DFT results

1. barium copper arsenide (BaCu₄As₂) (space group #65), (100) biaxial strain, ε = -1.2%: hybrid DFT (HSE06) density of electronic states g(E) within roughly 0.2 eV on either side of the Fermi level 0.298 states/eV per atom, mean in-plane stress (negative in compression) -1.700 GPa
2. anatase hafnium(IV) oxide (space group #141), ε_[001] = +2%, uniaxial: DFT (PBEsol) volume 14 Å^3/atom; vs experiment: unstrained HfO2 (P21/c): volume 11.53 Å³/atom (diffraction)
3. GeLi₂RaSe₄ (space group #121), (001) biaxial strain, ε = +0.8%: DFT (r2SCAN) lowest Γ-point phonon frequency excluding acoustic modes (imaginary reported as negative) 56.18 cm^-1
4. Ba₂Ca₂GeS₈Si (space group #6): DFT (PBEsol) lowest Γ-point phonon frequency excluding acoustic modes (imaginary reported as negative) -65.74 cm^-1